Computed values

TiMoGe2Si2 [Amm2], +1% uniaxial strain along [001] by CHGNet 0.3.0 (machine-learned potential) → volume 15.0 Å³/atom
ZrTi2Si6 [C222] by DFT-PBEsol → energy of formation -0.62 eV/atom
CdAg2I4 [I-42m], +1.2% isotropic strain within the (100) plane by DFT-PBEsol → lowest optical phonon at the zone centre (negative if imaginary) 31.09 cm⁻¹, mean electronic relative permittivity 5.042, long-wavelength refractive index (mean over directions) 2.245
Rh2Ti [Cmmm], +0.5% isotropic strain within the (001) plane by DFT-PBEsol (remark: without LO-TO splitting) → top optical phonon 277 cm-1
NiTaTi [Fmmm] by DFT-PBEsol → phonon-limited resistivity at 300 K 59.1 μΩ cm
Zn5SeTe4 [Imm2] by SCAN+rVV10 → volume 26.7 Å³/atom
Zn2Sr [P4/nmm], keeping the SrAl2 lattice by DFT-r2SCAN (remark: doubtful: two programs disagree under PBEsol) → resistivity times mean free path, ρλ (along c) 37.06 10⁻¹⁶ Ω m²
FeSrN [P4/nmm] by HSE12s → volume 18.9 Å³/atom
Pb3Si4Ge [Pm] by DFT-PBEsol → bulk modulus 52 GPa
B2 FeSi by DFT-r2SCAN (remark: without LO-TO splitting) → top optical phonon 340 cm-1; vs experiment: FeSi (cubic B20, P213): highest zone-centre phonon 454 cm⁻¹ (single crystal, 4 K, far-infrared reflectivity)
Ag2HgPbS2Te2 [Fmm2] by r2SCAN+SOC → volume 29.8 Å³/atom
D022 Pd3Ta, +3.6% [100] uniaxial strain, lateral dimensions fixed by DFT-r2SCAN → mean distance to the nearest neighbour 2.787 Å, shortest distance from Ta to its first shell of neighbours 2.782 Å, longest distance from Ta to its first shell of neighbours 2.852 Å